| crystal | space group | system | method | remark | result | experimental value |
|---|---|---|---|---|---|---|
| MgIn2HfO6 | R3, no. 146 | under uniaxial strain of -3% in the [11-20] direction | HSEsol | - | theoretical Eg 4.15 eV | - |
| Co3NiSi4 | R3, no. 146 | - | HSE06 | - | theoretical Eg 0.00 eV | - |
| Rb3WO3F3 | R3, no. 146 | at the lattice parameters of K3WO3F3 | PBEsol | - | lowest zone-center optical phonon frequency (negative if imaginary) 48.15 cm-1; average high-frequency dielectric constant 2.694; static refractive index n(0) averaged over directions 1.641; birefringence Δn (ne − no) -0.070 | - |
| Lu2N | R-3m | - | PET-OMat-S (machine-learned potential) | - | Hill-averaged shear modulus GH 40.91 GPa; E_Hill 105.2 GPa; C11 179.6 GPa; C12 45.62 GPa; C13 27.76 GPa; C33 174.8 GPa | - |
| Ga2O3 | Pbcn, no. 60 | - | r²SCAN | - | lattice constant a 7.350 Å; lattice parameter b 4.996 Å; c-axis length 5.110 Å; density 6.634 g/cc; avg. NN distance rNN 1.935 Å; shortest center-to-vertex distance in the O coordination polyhedron 1.930 Å | Ga2O3 (α (corundum), R-3c): density 6.4762 g/cm³ (297 K, X-ray density) |
| ZrCoCuZn | F-43m | - | MACE-MPA-0 (machine-learned potential) | - | aggregate compressional wave velocity VP 4.555 km s⁻¹; transverse sound velocity vt of the polycrystalline aggregate 1.720 km s⁻¹; Debye temperature ΘD from the average sound velocity 238.3 K | - |
| Sr3SnSe4 | Pm-3m, no. 221 | - | PBEsol | - | atomic volume 29.0 Å³ per atom | - |
| Li2ZrO3 | Cmmm, no. 65 | - | LDA | - | E_form -3.12 eV/atom | Li2ZrO3 (C2/c): formation enthalpy -1762.3 kJ/mol, or -3.0442 eV/atom (298 K) |
| Cu2CdSnTe4 | I-42m | +2.25% uniaxial strain along [100] | Hartree-Fock | doubtful | theoretical Eg 6.12 eV | - |
| Sc2Se3 | Immm, no. 71 | - | PBEsol | without LO-TO splitting | maximum zone-center phonon frequency (no LO-TO splitting) 278 cm-1 | - |
| Cu2ZnSiSSe3 | Cm, no. 8 | +0.8% (001) biaxial strain | LDA | - | atomic volume 19.6 Å³ per atom | - |
| chalcopyrite CuAlSe2 | - | - | PET-OMat-S (machine-learned potential) | - | atomic volume 22.2 Å³ per atom | volume 21.54 Å³/atom (diffraction) |
| AlB2-type MnB2 | - | - | LDA | - | electronic DOS in a window of about ±0.4 eV centered on the Fermi energy 0.330 states/eV per atom; max. atomic spin moment ms 1.896 Bohr magnetons | ordered moment 2.6 μB (powder, for Mn, neutron diffraction) |
| Ba3La4O9 | R32 | - | SevenNet-l3i5 (machine-learned potential) | - | E_form -3.07 eV/atom | - |
| Mg3Al2O6 | R3m, no. 160 | - | LDA | doubtful: it includes the strain energy of another functional's geometry | E_form -3.14 eV/atom | - |
| Mg4VO5 | I4/m, no. 87 | - | HSE06 | not the ground state; doubtful | orientationally averaged effective hole mass (harmonic average) 2.565 m₀ | - |
| Cd2SeTe | I-42d | - | PBEsol | - | E_form -0.46 eV/atom | - |
| YHAt2 | P63/mmc | - | r2SCAN+rVV10 | - | theoretical min. direct gap 3.144 eV | - |
| CaAlNbIr2 | I-4m2, no. 119 | - | PBEsol+DMFT | - | maximum dynamically screened moment of a d shell in the paramagnetic state 0.121 Bohr magnetons; max. d-shell μ_inst 1.722 Bohr magnetons; mass enhancement factor 1.044 | - |
| ScPt7 | Fm-3m, no. 225 | - | SCAN | - | atomic volume 15.0 Å³ per atom | - |
| tetradymite (Bi2Te2S) | R-3m, no. 166 | sheared by +2.25% between the [1-100] and [0001] axes | GW (G0W0 from HSE06) | - | theoretical Eg 0.76 eV | unstrained Bi2Te2S (R-3m): band gap 0.22 eV (polycrystal, from the Seebeck coefficient against temperature) |
| MgBeGe2P4 | I-4, no. 82 | -3.6% (001) biaxial strain | r²SCAN | without LO-TO splitting | maximum zone-center phonon frequency (no LO-TO splitting) 570 cm-1 | - |
| CaScTaIr2 | I-4m2, no. 119 | - | r²SCAN | - | ρ0 × λ (∥ c) 17.90 10⁻¹⁶ Ω m² | - |
| LiLuAg2P2 | P-3m1, no. 164 | - | HSE06 | - | theoretical min. direct gap 1.288 eV | - |
| Y2AsO2 | I4/mmm | - | PBEsol | - | atomic volume 17.7 Å³ per atom | - |
| Cu2Te | P43212, no. 96 | - | PBEsol+U | - | atomic volume 18.9 Å³ per atom | - |
| MgS2 | Pnnm, no. 58 | - | DD-r2SCANH | - | theoretical min. direct gap 3.581 eV | - |
| LuAl2Si2 | P-3m1, no. 164 | -1.6% (0001) biaxial strain | LDA | - | electronic DOS in a window of about ±0.2 eV centered on the Fermi energy 0.332 states/eV per atom | - |
| Y3PtZn2 | P-3m1, no. 164 | - | optB86b-vdW | - | E_form -0.69 eV/atom | - |
| In2AlGaSe6 | P1, no. 1 | - | HSE06 | doubtful: it includes the strain energy of another functional's geometry | energy relative to the composition-weighted average of InGaSe3 and InAlSe3 in their Cc forms 0.313 meV/atom | - |
| CaLuRh2 | P4/mmm, no. 123 | - | r²SCAN | - | bulk resistivity at room temperature 3.2 μΩ-cm | - |
| SrZrCu2 | P4/mmm, no. 123 | - | r2SCAN+SOC | - | atomic volume 21.2 Å³ per atom | - |